Simulation summary

Compound & Symmetry & Case & expt. & Method & Result \\
\hline
ordered AlP₀.₈As₀.₂ & #82 & - & - & GFN1-xTB (tight binding) & elastic constant C44 48.39 GPa; Poisson's ratio (Hill average) 0.277; Vickers hardness (empirical estimate) 5.507 GPa; longitudinal speed of sound in a polycrystal 6.765 km/s; transverse speed of sound in a polycrystal 3.756 km/s; elastic Debye temperature 448.3 K \\
ordered Sn₀.₂Ge₀.₂Si₀.₆ & #160 & - & - & MACE-MPA-0 (machine-learned potential) & elastic constant C44 30.03 GPa; Poisson's ratio (Hill average) 0.300; Vickers hardness (empirical estimate) 5.051 GPa; longitudinal speed of sound in a polycrystal 5.518 km/s; transverse speed of sound in a polycrystal 2.947 km/s; elastic Debye temperature 340.9 K \\
ordered VSnS₃.₅Se₀.₅ & #156 & - & - & PET-OMat-S+D3(BJ) (machine-learned potential) & elastic constant C44 11.32 GPa \\
ordered MgTi₀.₅Hf₀.₅O₃ & #146 & - & - & MACE-MPA-0 (machine-learned potential) & elastic constant C44 68.07 GPa; Poisson's ratio (Hill average) 0.277; longitudinal speed of sound in a polycrystal 6.820 km/s; transverse speed of sound in a polycrystal 3.788 km/s; elastic Debye temperature 561.1 K \\
anti-Ruddlesden-Popper Ca4Sb2O & I4/mmm & on the lattice of Ca4Bi2O & - & PET-OMAD-S (machine-learned potential) & elastic constant C44 28.72 GPa; Poisson's ratio (Hill average) 0.209; longitudinal speed of sound in a polycrystal 4.729 km/s; transverse speed of sound in a polycrystal 2.869 km/s; elastic Debye temperature 319.9 K \\
Al₁₀NbW & #149 & - & - & PET-OMat-S (machine-learned potential) & elastic constant C44 106.2 GPa \\
As₃GaIn₂ & #119 & with the lattice vectors of In₂GaP₃ & - & PET-OMat-S (machine-learned potential) & elastic constant C44 35.18 GPa; Poisson's ratio (Hill average) 0.370; longitudinal speed of sound in a polycrystal 4.543 km/s; transverse speed of sound in a polycrystal 2.060 km/s; elastic Debye temperature 238.1 K \\
β′-NbRu & - & - & - & MACE-MPA-0 (machine-learned potential) & elastic constant C44 38.57 GPa; Poisson's ratio (Hill average) 0.369; longitudinal speed of sound in a polycrystal 5.288 km/s; transverse speed of sound in a polycrystal 2.411 km/s; elastic Debye temperature 321.0 K \\
AuPd & #221 & - & - & AM05 & elastic constant C44 102.8 GPa; Poisson's ratio (Hill average) 0.400 \\
ordered Sc₀.₄In₀.₂Al₀.₄N & #139 & - & - & MACE-MPA-0+D3(BJ) (machine-learned potential) & elastic constant C44 141.4 GPa; Poisson's ratio (Hill average) 0.233; longitudinal speed of sound in a polycrystal 8.789 km/s; transverse speed of sound in a polycrystal 5.186 km/s; elastic Debye temperature 779.6 K \\
Al₂Co₂Cu₃ & #160 & - & - & EAM (force field) & elastic constant C44 25.77 GPa; Poisson's ratio (Hill average) 0.340; longitudinal speed of sound in a polycrystal 4.331 km/s; transverse speed of sound in a polycrystal 2.134 km/s; elastic Debye temperature 303.9 K \\
C₅Hf₃W₂ & #119 & - & - & PET-MAD-S 1.6 (machine-learned potential) & elastic constant C44 77.95 GPa; Poisson's ratio (Hill average) 0.344; longitudinal speed of sound in a polycrystal 5.062 km/s; transverse speed of sound in a polycrystal 2.469 km/s; elastic Debye temperature 338.6 K \\
NbMoN2 & P-6 & - & - & PET-OMat-S (machine-learned potential) & elastic constant C44 120.2 GPa; Poisson's ratio (Hill average) 0.334; longitudinal speed of sound in a polycrystal 7.441 km/s; transverse speed of sound in a polycrystal 3.715 km/s; elastic Debye temperature 553.6 K \\
ordered AlTe₀.₅Se₀.₅ & #160 & - & - & MACE-MPA-0+D3(BJ) (machine-learned potential) & elastic constant C44 11.88 GPa \\
Co₃PtSi₄ & #146 & - & - & MACE-MPA-0 (machine-learned potential) & elastic constant C44 74.38 GPa; Poisson's ratio (Hill average) 0.345; longitudinal speed of sound in a polycrystal 6.238 km/s; transverse speed of sound in a polycrystal 3.031 km/s; elastic Debye temperature 446.7 K \\
Li2AgCd & F-43m & - & - & GGA-PBEsol & elastic constant C44 33.03 GPa \\
Fe₂HfO₆Pb & #146 & - & - & PET-OMat-S (machine-learned potential) & elastic constant C44 42.73 GPa; Poisson's ratio (Hill average) 0.323; longitudinal speed of sound in a polycrystal 5.052 km/s; transverse speed of sound in a polycrystal 2.583 km/s; elastic Debye temperature 371.5 K \\
C₅Si₄Ta & #160 & - & - & PET-MAD-S 1.6 (machine-learned potential) & elastic constant C44 106.7 GPa; Poisson's ratio (Hill average) 0.220; longitudinal speed of sound in a polycrystal 8.648 km/s; transverse speed of sound in a polycrystal 5.184 km/s; elastic Debye temperature 765.5 K \\
face-centered cubic Cu & - & - & C44 = 75.1 GPa (A1, single crystal, 298 K, adiabatic) & GGA-PBE & elastic constant C44 76.68 GPa \\
fcc Ir & - & - & C44 = 256 GPa (fcc, 298 K) & WC & elastic constant C44 278.0 GPa \\
CuZnO2 & P3m1 & - & - & MACE-MPA-0 (machine-learned potential) & elastic constant C44 20.51 GPa \\
BaSnHfZrO6 & R3m & - & - & MACE-MPA-0 (machine-learned potential) & elastic constant C44 46.87 GPa \\
silver subfluoride (Ag₂F) & - & - & - & SevenNet-0 (machine-learned potential) & elastic constant C44 22.10 GPa; Poisson's ratio (Hill average) 0.402; longitudinal speed of sound in a polycrystal 3.692 km/s; transverse speed of sound in a polycrystal 1.497 km/s; elastic Debye temperature 202.0 K \\
Al2SbAs & P-4m2 & - & - & PET-OMat-S (machine-learned potential) & elastic constant C44 42.13 GPa \\
Ge₂TiY₂ & #127 & - & - & PET-OMat-S (machine-learned potential) & elastic constant C44 71.97 GPa; Poisson's ratio (Hill average) 0.239; longitudinal speed of sound in a polycrystal 5.269 km/s; transverse speed of sound in a polycrystal 3.083 km/s; elastic Debye temperature 364.1 K \\
ordered Zn₀.₇₅Hg₀.₂₅S₀.₂₅Te₀.₇₅ & #156 & - & - & Stillinger-Weber (force field) & elastic constant C44 20.37 GPa \\
BiILaNa & #123 & - & - & GGA-PBE & elastic constant C44 10.49 GPa; Poisson's ratio (Hill average) 0.268; longitudinal speed of sound in a polycrystal 3.083 km/s; transverse speed of sound in a polycrystal 1.735 km/s; elastic Debye temperature 173.7 K \\
ordered Ga₀.₅Al₀.₅N & #160 & - & - & PET-MAD-S 1.6 (machine-learned potential) & elastic constant C44 104.1 GPa \\
HgSeTe₂Zn₂ & #156 & - & - & SevenNet-0 (machine-learned potential) & elastic constant C44 11.89 GPa; Poisson's ratio (Hill average) 0.356; longitudinal speed of sound in a polycrystal 3.085 km/s; transverse speed of sound in a polycrystal 1.457 km/s; elastic Debye temperature 157.4 K \\
HfMo₃N₆Ti₂ & #156 & - & - & PET-OMAD-S (machine-learned potential) & elastic constant C44 197.1 GPa; Poisson's ratio (Hill average) 0.258; longitudinal speed of sound in a polycrystal 7.712 km/s; transverse speed of sound in a polycrystal 4.407 km/s; elastic Debye temperature 677.1 K \\
rutile SnO2 & P42/mnm & - & C44 = 103.1 GPa (single crystal, 300 K), Poisson's ratio = 0.294 (rutile, 298 K, Hill average from single-crystal constants, ultrasonic pulse) & rigid-ion Morse (force field) & elastic constant C44 125.5 GPa; Poisson's ratio (Hill average) 0.269 \\
L12 Al₃Zr & #221 & - & Al3Zr (I4/mmm): Poisson's ratio = 0.19 (single crystal), Debye temperature = 577 K (single crystal, 295 K, from elastic constants, ultrasonic velocities) & GGA-PBEsol & elastic constant C44 80.34 GPa; Poisson's ratio (Hill average) 0.233; longitudinal speed of sound in a polycrystal 6.962 km/s; transverse speed of sound in a polycrystal 4.109 km/s; elastic Debye temperature 528.4 K \\